Benchmark for K3LaP2S8 (P21/c)

Volume
- calculated, r2SCAN+rVV10: 25.97 Å³/atom
- measured: 26.36 Å³/atom (168 K, diffraction)